formula	symmetry	system	theory	volume [Å³/atom]	measured
In₃GaAl₃As₇	#160	-	GFN1-xTB (tight binding)	24.2	-
tungsten dinitride	#187	+1% strain applied along the [11̄00] axis	SevenNet-0 (machine-learned potential)	9.7	unstrained WN2 (R-3m): volume = 13.18 Å³/atom (diffraction)
Na4Cl3Br	I4/mmm	+0.75% biaxial strain in the (100) plane	DFT (PBE)	24.4	-
B2 TiAl	Pm-3m	-	DFT-LDA	15.2	-